formula, symmetry, system, theory, remark, result, measured
PtNiAl3, "P3m1, #156", -, DFT-PBE, -, density of states within about 0.2 eV of the Fermi energy 0.217 states/eV per atom; G_Hill 78.05 GPa; polycrystalline Young's modulus (Hill) 197.6 GPa; C11 229.4 GPa; C12 90.60 GPa; C13 85.82 GPa, -
zinc-blende GaAs, F-43m, at 4 GPa, DFT-PBE, doubtful, mean atomic volume 22.7 Å^3/atom, GaAs (F-43m) at ambient pressure: volume 22.59 Å³/atom (diffraction)
TiSnSi2O8, "C2, #5", -, rSCAN, doubtful: it includes the strain energy of another functional's geometry, formation energy per atom -2.62 eV atom⁻¹, -
TiZn2, "Fd-3m, #227", -, rev-vdW-DF2, -, net magnetic moment μ 0.36 μB/atom, -
cubic Laves phase LuFe2, -, spins ferromagnetic, DFT-PBEsol, -, density of states within about 0.2 eV of the Fermi energy 0.923 states/eV per atom; spin polarization P close to the Fermi level 14.72 %; largest local magnetic moment (spin contribution) 1.790 μ_B, "LuFe2 (Fd-3m): ordered moment 1.67 μB (for Fe, polarized neutron scattering)"
NbSnS4, -, "sheet, -0.75% uniaxial strain in its plane, at right angles to a shortest lattice vector", DFT-PBEsol, -, cell parameter a 3.500 Å; unit-cell parameter b 6.356 Å; avg. NN distance rNN 2.480 Å; out-of-plane distance between the outermost atoms 2.899 Å; distance from sulfur to the closest atom in its first coordination shell 2.452 Å; first-shell S bond distance (max.) 2.608 Å, -
zinc thiogallate, "R3m, #160", -, vdW-DF2, -, computed energy gap 0.00 eV, -
PbRu3O8, "C2/m, #12", -, GFN1-xTB (tight binding), without LO-TO splitting, ω_max(Γ) 633 cm-1, -
InGaNAs, "R3m, #160", -, DFT (LDA), -, density of states within about 0.2 eV of the Fermi energy 0.103 states/eV per atom; G_Hill 40.35 GPa; polycrystalline Young's modulus (Hill) 106.3 GPa; C11 162.1 GPa; C12 71.08 GPa; C13 54.51 GPa, -
CsLaAl2Ge2, "Pmm2, #25", -, PET-MAD-S 1.6 (machine-learned potential), -, mean atomic volume 27.2 Å^3/atom, -
HfGeSi2O8, "Pmmm, #47", "+3.6% uniaxial strain along [100], other dimensions held", DFT-PBE, -, avg. NN distance rNN 1.886 Å; distance from germanium to the closest atom in its first coordination shell 1.844 Å; first-shell Ge bond distance (max.) 1.981 Å, -
NbS2Cl2, -, sheet, HSE06@PBE, -, computed energy gap 2.64 eV, -
Zn5S3SeTe, "Imm2, #44", "-1.5% biaxial strain in the (001) plane, other dimensions held", DFT-HSE06, -, computed energy gap 2.16 eV, -
Mg2MoP2F, "P-6m2, #187", -, PET-MAD-S 1.6 (machine-learned potential), -, bulk modulus B0 88 GPa, -
Rh3Co7, "P3m1, #156", -, DFT-PBEsol, -, density of states within about 0.2 eV of the Fermi energy 1.066 states/eV per atom; spin polarization P close to the Fermi level -21.44 %; largest local magnetic moment (spin contribution) 1.745 μ_B, -
Cd2HgZn3Te6, "P3m1, #156", P3m1 order with 30% unlike pairs, MACE-MPA-0 (machine-learned potential), -, mean atomic volume 33.2 Å^3/atom, -
Pb2TiNbO6, "P4/mmm, #123", -, DFT-PBEsol, -, lowest zone-centre optic mode frequency (negative when imaginary) 39.15 cm-1, -
Sr2ScS3F, "I4mm, #107", -, revPBE, -, computed energy gap 1.86 eV, -
CdZn3S4, Pm, -0.8% biaxial strain in the (100) plane, PBE0, -, computed energy gap 3.45 eV, "Cd0.25Zn0.75S (alloy, P63mc): band gap 3.2 eV (film, optical absorption)"
CsRbGe2I6, P4/mmm, -, DFT-PBEsol, doubtful: the gap is so narrow that the bands may be inverted, direction-averaged hole mass mh (harmonic mean) 0.026 m_e, -
antiperovskite Ca3PbO, Pm-3m, -, DFT-PBEsol, -, polycrystalline P-wave velocity 4.852 km/s; shear sound speed (polycrystalline) 3.052 km/s; elastic Debye temperature θD 355.9 K, -
FeNiO2, "C2/m, #12", +1% uniaxial strain along [010], DFT-PBEsol, -, cell parameter a 5.333 Å; unit-cell parameter b 2.870 Å; unit-cell parameter c 4.977 Å; theoretical density 6.681 g cm⁻³; avg. NN distance rNN 2.058 Å; distance from oxygen to the closest atom in its first coordination shell 2.048 Å, -
SnGe5Si2, P3m1, -, r2SCAN+D3(BJ), -, density of states within about 0.2 eV of the Fermi energy 0.057 states/eV per atom, -
CdHgO2, "P4/mmm, #123", +0.8% biaxial strain in the (001) plane, MACE-MPA-0 (machine-learned potential), -, mean atomic volume 14.5 Å^3/atom, unstrained CdHgO2 (C2/m): volume 15.04 Å³/atom (diffraction)
ScGaN2, "R-3m, #166", +0.5% biaxial strain in the (0001) plane, DFT-PBE, -, "lowest zone-centre optic mode frequency (negative when imaginary) 123.0 cm-1; relative permittivity εr (electronic contribution, averaged over directions) 9.134", -
SrBaHf2O6, Fm-3m, -, SevenNet-l3i5 (machine-learned potential), -, formation energy per atom -3.37 eV atom⁻¹, -
indium phosphide, -, -0.5% biaxial strain in the (001) plane, DFT-HSE06, -, computed energy gap 1.06 eV, InP (F-43m): band gap 1.3 eV (p-type)
palladium selenite, -, "sheet, -1.5% biaxial strain in its plane", DFT (LDA), doubtful: it includes the strain energy of another functional's geometry, energy relative to the unstrained structure -1.372 meV atom⁻¹, -
zeta-niobium pentoxide, -, -, PBE0@PBE, -, computed energy gap 5.26 eV, Nb2O5 (phase not stated): band gap 3.4 eV (n-type)
MgGeNAs, "P3m1, #156", -, MACE-MPA-0 (machine-learned potential), -, formation energy per atom -0.40 eV atom⁻¹, -
CoAg, "P3m1, #156", -, optB88-vdW, -, net magnetic moment μ 0.81 μB/atom, -
ZrNb2CN2, P3m1, -, DFT-PBEsol, -, mean atomic volume 11.1 Å^3/atom, -